formula, symmetry, system, theory, remark, result, measured
CuNi3Ca2SiGe, P3m1, "superlattice, 2/2 stacking", r2SCAN, -, density 5.040 g cm⁻³; mean nearest-neighbour distance 2.472 angstrom; length of lattice vector a 4.028 angstrom; c-axis lattice parameter 19.71 angstrom; average bond length from Si to its 6 closest atoms 2.359 angstrom; average bond length from Ge to its 6 closest atoms 2.366 angstrom, -
MoAu3, I4/mmm, -, PBEsol, -, heat of formation 0.3 eV atom⁻¹, -
SnV, P6/mmm, -, PBEsol, -, heat of formation -0.1 eV atom⁻¹, -
AgInTe2 (silver indium ditelluride), Pmn2_1, -, HSE06, -, heat of formation -0.4 eV atom⁻¹, AgInTe2 (I-42d): formation enthalpy -123 kJ/mol
InAu2Bi, Amm2, -, r2SCAN, -, electronic density of states near the Fermi level (within about 0.4 eV) 0.373 states/eV per atom, -
MoO2 (molybdenum(IV) oxide), R3m, -, HSE06, -, optical transition energy (median) 5.081 eV, -
CuBSeS, I2_12_12_1, "superlattice, 1/1 stacking", PBEsol, -, bulk modulus 113 GPa, -
SnGeO4, I-4m2, "superlattice, 1/1 stacking", PBEsol, -, density 5.804 g cm⁻³; mean nearest-neighbour distance 1.925 angstrom; length of lattice vector a 3.876 angstrom; c-axis lattice parameter 9.725 angstrom; average bond length from Sn to its 6 closest atoms 2.042 angstrom; average bond length from Ge to its 6 closest atoms 1.934 angstrom, -
RuFeLa2Ge2, P2_1/m, "superlattice, 2/2 stacking", r2SCAN, -, bulk modulus 69 GPa, -
hexagonal close-packed elemental tantalum, -, -, vdW-DF-C09, -, volume per atom 18 Å³ per atom, Ta (P-421m): volume 18.41 Å³/atom (diffraction)
Sr2MgZnP2F2, P-4m2, 1 + 1 superlattice, mBEEF, -, onset energy of strong light absorption (abs. coeff. 10/μm) 3.490 eV; R(589 nm) 20.67 %; RI at 589 nm 2.667; extinction coefficient at 589 nm 0.000; RI at 193 nm 1.256; extinction coefficient at 193 nm 2.183, -
InScN2, P-42_1m, "superlattice, 2/2 stacking", GAM, -, electron effective mass 0.41 m0, -
Pd5Ru, Cmmm, -, GAM, -, volume per atom 16 Å³ per atom, -
In2Se2TeS, C2/m, "superlattice, 2/2 stacking", PET-MAD-S 1.6 (machine-learned potential), -, heat of formation -0.5 eV atom⁻¹, -
InAlPd6, Fm-3m, "superlattice, 1/1 stacking", r2SCAN, -, heat of formation -0.5 eV atom⁻¹, -
Ag5Sn, Cmmm, -, PBEsol, -, electronic density of states near the Fermi level (within about 0.4 eV) 0.292 states/eV per atom, -
CdAgNaSeS, P3m1, "superlattice, 1/1 stacking", PBEsol, -, bulk modulus 36 GPa, -
FeSrO2, Cmcm, -, PBEsol, -, electronic density of states near the Fermi level (within about 0.4 eV) 0.551 states/eV per atom; spin polarization around the Fermi energy -70.61 %; maximum local spin moment 2.360 μ_B, "FeSrO2 (P4/mmm): ordered moment 3.6 μB (for Fe, at 10 K, by neutron diffraction, on a powder)"
MgZrO3 (magnesium zirconium trioxide), R3c, -, HSE06, -, computed electronic band gap 6.5 eV, -
GaCoGe, Pnma, -, PET-OMat-S (machine-learned potential), -, heat of formation -0.2 eV atom⁻¹, -
PbSrBr, R-3m, -, PBEsol+D3, doubtful: it includes the strain energy of another functional's geometry, heat of formation -1.5 eV atom⁻¹, -
FrZnAs, P-6m2, -, PET-MAD-S 1.6 (machine-learned potential), -, heat of formation -0.5 eV atom⁻¹, -
SnInRu, P4/nbm, "superlattice, 2/2 stacking", MACE-MPA-0 (machine-learned potential), -, volume per atom 21 Å³ per atom, -
ZrSeHI, -, "2D slab, bilayer, 180° twist, Se on top of H", HSE06+D3, doubtful, ionisation energy 3.3 eV, -
IrGeP, Pmn2_1, -, BLYP, -, heat of formation -0.4 eV atom⁻¹, -
NbTaBa2O6, Pmma, "superlattice, 2/2 stacking", r2SCAN, -, average bond length from Ta to its 6 closest atoms 2.037 angstrom, -
2H-niobium(IV) sulfide, -, -, HSE06+D3(BJ), -, computed electronic band gap 0.0 eV, "band gap 0 eV (a metal, no gap)"
ZrTiSe2H2Br2, R3m, 1 + 1 superlattice, LDA, -, directionally averaged hole effective mass (harmonic mean) 0.949 m0, -
CdTiO3 (cadmium metatitanate), R3c, -, WC, doubtful: it includes the strain energy of another functional's geometry, heat of formation -2.4 eV atom⁻¹, "CdTiO3 (R-3): formation enthalpy -1231 kJ/mol (298 K, Barin's thermochemical tables)"
PtPdSi, P4/nmm, -, PBEsol+DMFT, -, largest screened d-shell local moment in the paramagnetic phase 0.014 μ_B; largest unscreened (instantaneous) d-shell local moment 0.711 μ_B; quasiparticle mass enhancement 1/Z 1.012, -
NbSiC2, Pmc21, -, MN15-L, -, computed electronic band gap 0.0 eV, -
IrFe3Ti2Hf2, P4mm, "superlattice, 2/2 stacking", r2SCAN, doubtful, electronic density of states near the Fermi level (within about 0.4 eV) 0.593 states/eV per atom; spin polarization around the Fermi energy 7.48 %; maximum local spin moment 1.659 μ_B; orbital magnetic moment μ_L of the most magnetic species 0.026 μ_B, -